Q: What does MS2 give for tetragonal ordered Hf<sub>0.75</sub>Ti<sub>0.25</sub>O<sub>2</sub> in I-42m, No. 121 (remark: doubtful: it includes the strain energy of another functional's geometry)?
A: The formation energy from the elements is -3.56 eV atom⁻¹.

Q: What does DFT-LDA give for the tetragonal Mn<sub>2</sub>CdSi (110) surface in P4/mmm, No. 123 (film thickness 5.8 Å)?
A: The work function φ is 4.46 eV.

Q: What does revTPSS give for the point defect Pt<sub>Na</sub> (q = 0) (15-fold site) in triclinic Na<sub>4</sub>RuPtSb<sub>4</sub> in P-1, No. 2 (pure-element reservoirs, 30-atom supercell) (remark: doubtful: it includes the strain energy of another functional's geometry)?
A: The defect formation energy is 0.71 eV.

Task: estimate the r²SCAN result for cubic Rb<sub>2</sub>SnI<sub>6</sub>.
Answer: mean atomic volume 44.6 Å^3/atom
Experiment gives it a volume of 43.36 Å³/atom (diffraction).

Task: estimate the DFT-LDA result for the 3C-SiC (110) surface in F-43m, No. 216 (d<sub>slab</sub> = 13.9 Å, hydrogen termination).
Answer: valence band maximum below the vacuum level 5.21 eV

Q: What does LAK give for the point defect N<sub>O</sub> in hexagonal LiIO<sub>3</sub> (16.7% N doping)?
A: The net magnetic moment of the simulation cell (spin only) is 1 Bohr magnetons and the highest spin moment of any atom is 0.608 Bohr magnetons.

Q: What does WC give for C15 MgCu<sub>2</sub>?
A: The mean atomic volume is 14.0 Å^3/atom.
In experiments on it, the volume is 14.42 Å³/atom (diffraction).

Q: What does GGA-PBEsol give for the (11-20) surface of IrCu in P-6m2 (5.3 Å film)?
A: The average DOS within approximately ±0.2 eV of the Fermi level is 1.018 states/eV per atom.

Task: estimate the PBE+D3(BJ) result for tetragonal MgHg<sub>2</sub> in I4/mmm, No. 139 (remark: doubtful: it includes the strain energy of another functional's geometry).
Answer: formation energy from the elements -0.18 eV atom⁻¹
Measurements on it find a formation enthalpy of -60.5 kJ/mol (298 K, Knudsen effusion mass spectrometry).

Q: What does DFT-LDA give for a sheet of TaWS4?
A: The work function φ is 6.10 eV.

Task: estimate the GGA-PBE result for a sheet of GaTe.
Answer: valence band maximum below the vacuum level 5.30 eV

Q: What does GGA-PBEsol give for the monoclinic ordered Ga<sub>0.4</sub>Al<sub>0.6</sub>Sb (100) surface in C2, No. 5 (film thickness 4.9 Å) (remark: doubtful)?
A: The work function φ is 4.53 eV.

Q: What does PW91 give for the (101) surface of Pt3Al in I4/mcm (8.9 Å film)?
A: The average DOS within approximately ±0.2 eV of the Fermi level is 0.864 states/eV per atom.

Q: What does MACE-MPA-0 (machine-learned potential) give for tetragonal ScTaO<sub>4</sub> in I-4m2, No. 119?
A: The mean atomic volume is 13.5 Å^3/atom.

Task: estimate the WC result for rhombohedral HgIn in R-3m, No. 166.
Answer: average DOS within approximately ±0.4 eV of the Fermi level 0.364 states/eV per atom

Q: What does MACE-MPA-0+D3(BJ) (machine-learned potential) give for the point defect Zr<sub>Hf</sub> (q = 0) in tetragonal ordered Hf<sub>0.5</sub>Zr<sub>0.25</sub>Ti<sub>0.25</sub>O<sub>2</sub> in I-42m, No. 121 (pure-element reservoirs, 24-atom supercell)?
A: The defect formation energy is 0.63 eV.